Ge3Si3N8 (Cc) was studied in CHGNet 0.3.0 (machine-learned potential), where its V/N equals 11.7 Å^3/atom.
Within r2SCAN, Cs2PdAs2 (#63) (remark: without LO-TO splitting) is found to have a highest phonon wavenumber at q = 0 (without LO–TO splitting) of 289 cm-1.
Within PET-OMat-S (machine-learned potential), K3Na3Cu6As4 (Cm) is found to have an isotropic shear modulus μ (Hill approximation) of 10.88 GPa, a VRH Young's modulus of 28.40 GPa, a Poisson's ratio (Voigt–Reuss–Hill average) of 0.306, a polycrystalline P-wave velocity of 3.140 km s⁻¹, a vt (polycrystal) of 1.661 km s⁻¹ and an elastic Debye temperature θD of 194.8 K.
Within MACE-MPA-0 (machine-learned potential), Hf2ZrTi2N5 (#166) is found to have a V/N of 11.0 Å^3/atom.
A sheet of Nb4Te3SSe4 was studied in LDA, where its lattice parameter a equals 6.876 Å, its mean nearest-neighbor separation equals 2.563 Å, its thickness d from the bottommost to the topmost atom equals 3.554 Å, its distance from selenium to the closest atom in its first coordination shell equals 2.555 Å and its maximum first-shell Se–neighbour separation r_max equals 2.584 Å.
Sr2ZrTiO6 (P4mm) was studied in MACE-MPA-0 (machine-learned potential), where its energy per atom referenced to the P4/mmm structure equals -1.64 meV/atom.
Within LAK, ilmenite-type magnesium titanate is found to have a calculated lowest direct band-gap energy E_dir of 4.053 eV. In the lab, it shows a band gap of 3.7 eV (geikielite).
Within PBE, Al (Im-3m) is found to have a theoretical density of 2.661 g cm⁻³, a mean nearest-neighbor separation of 2.797 Å, a lattice parameter a of 3.229 Å and an average of the 8 shortest interatomic distances from the Al site of 2.797 Å. Measurements on Al (fcc, Fm-3m) find a density of 2.697 g/cm³.
Zn2SnSiO6 (#146) (ε_biax = +3% in the (11-20) plane, all other strains zero) was studied in PBEsol, where its electron effective mass equals 0.21 m₀.
Within PBE, PbSc2TiO6 (R32) (at 3 GPa) is found to have a V/N of 12.8 Å^3/atom.
β-Ge3N4 (P63/m) was studied in PBE+D3, where its E_form equals -0.05 eV per atom. Experimentally, Ge3N4 (phase not stated) has a formation enthalpy of -61.9 kJ/mol (298 K).
gamma-InSe (R3m) (+1.6% uniaxial strain along [11-20], other dimensions held) was studied in HSE06+D3(BJ)-ATM (remark: doubtful: it includes the strain energy of another functional's geometry), where its ΔE vs. the undeformed cell equals 5.044 meV/atom.
CaBiS2F (P4/nmm) was studied in HSE06@PBE, where its calculated lowest direct band-gap energy E_dir equals 1.160 eV.
A sheet of CPH6F was studied in PBE+D3 (remark: doubtful), where its electron effective mass equals 0.95 m₀.
LiPb2ReO6 (#225) was studied in MACE-MPA-0 (machine-learned potential), where its E_form equals -1.60 eV per atom.
Rh6B2Sn5 (#189) ([11-20] axis strained uniaxially by +1.6%) was studied in PBEsol, where its lattice parameter a equals 6.577 Å, its cell length c equals 5.534 Å, its theoretical density equals 9.769 g cm⁻³, its mean nearest-neighbor separation equals 2.379 Å, its distance from tin to the closest atom in its first coordination shell equals 2.651 Å and its maximum first-shell Sn–neighbour separation r_max equals 2.882 Å. When unstrained Rh6B2Sn5 (P-62m) is measured, a = 6.548, c = 5.573 Å (diffraction).
Within PET-MAD-S 1.6 (machine-learned potential), Rb2YTe2F (#65) is found to have a bulk modulus K of 36 GPa.
Within vdW-DF-C09, Mg6CdZnO8 (#10) ((010) plane strained biaxially by +1%) is found to have a ΔE vs. the undeformed cell of 2.143 meV/atom and an average in-plane normal stress (+ tensile, − compressive) of 3.337 GPa.
KAlTe2 (#156) was studied in PBEsol, where its V/N equals 38.2 Å^3/atom.
In3As2Sb (#1) was studied in PET-OMat-S+D3(BJ) (machine-learned potential), where its E_form equals -0.11 eV per atom.
Within PBE, BaSb2O6 (P-31m) is found to have an electron effective mass of 0.43 m₀.
CaH2O2 (P-3m1) (+3% biaxial strain in the (0001) plane) was studied in r2SCAN+D4, where its V/N equals 11.0 Å^3/atom. Measurements on unstrained CaH2O2 (P-3m1) find a volume of 10.96 Å³/atom (diffraction).
silver metasilicate (#63) was studied in PBEsol, where its directionally averaged hole effective mass (harmonic mean) equals 1.117 m₀.
Within r2SCAN, titanium orthosilicate (#216) (shear strain of +1.2% between the [110] and [001] directions) (remark: doubtful) is found to have a directionally averaged hole effective mass (harmonic mean) of 1.661 m₀.